First-principles data

formula  symmetry  system  lab value  functional  remark  result
tetragonal CuBaPS4  I-4, No. 82  V(P)^{×} center, cell size N_atoms = 28  -  r2SCAN+rVV10  -  net spin moment of the cell 1 μB; largest spin moment on one atom 0.222 μB
hexagonal Mo3VN4  P-6m2, No. 187  -  -  DFT-HSE06  -  density of states within about 0.4 eV of the Fermi level 0.280 states/eV per atom
cubic ZnCoIrZr(1 1 0) slab  F-43m, No. 216  4.3 Å thick film  -  DFT-r2SCAN  -  work function 3.95 eV
tetragonal TaSiP  P4/nmm, No. 129  -  -  mBEEF  -  density of states within about 0.2 eV of the Fermi level 0.211 states/eV per atom
monoclinic BaTeSe2(0 0 1) slab  C2/c, No. 15  3.6 Å thick film  -  DFT-HSE06  -  electron affinity 3.09 eV
tetragonal PtMn3N  P-4m2, No. 115  -  -  DFT-PBEsol  -  density of states within about 0.4 eV of the Fermi level 0.814 states/eV per atom; largest spin moment on one atom 2.568 μB
MgScNi4  F-43m  neutral Mg-on-Ni antisite, 24-atom cell, from the pure elements  -  DFT-HSE06  doubtful: it includes the strain energy of another functional's geometry  formation energy 0.80 eV
monoclinic AuFeSb4(0 0 1) slab  P21/c, No. 14  12.9 Å thick film  -  MACE-MPA-0 (machine-learned potential)  -  surface energy 0.36 J/m²
chalcopyrite copper gallium telluride  -  P(Cu) center, sublattice concentration 1/8  -  DFT-r2SCAN  -  lattice constant a 6.073 Å; lattice constant c 12.03 Å; mean distance from the doped site to its 4 nearest neighbours 2.603 Å; change in volume per atom 1.502 %
monoclinic In5P3As2(1 0 0) slab  C2, No. 5  14.1 Å thick film  -  DFT-PBEsol  -  electron affinity 3.64 eV
orthorhombic Zn2BaSi2O7  Cmcm, No. 63  -  Zn2BaSi2O7 (Cmc21): volume 13.93 Å³/atom (diffraction)  MACE-MPA-0 (machine-learned potential)  -  volume 14.6 Å³ per atom
hexagonal Pb3Zr5Sb  P63/mcm, No. 193  Zr(Pb)^{×} center, 36-atom supercell, elemental reference states  -  DFT-HSE06  doubtful: it includes the strain energy of another functional's geometry  formation energy 1.88 eV